Formula & Space group & Method & Result & experimental value \\
\hline
IrOsMoB(0001) slab & P-3m1, No. 164 & r²SCAN & work function 5.39 eV & - \\
AgI-IV & - & HSE06+D3 & volume 29.3 Å³ per atom & AgI (P6mm): volume = 34.45 Å³/atom (diffraction) \\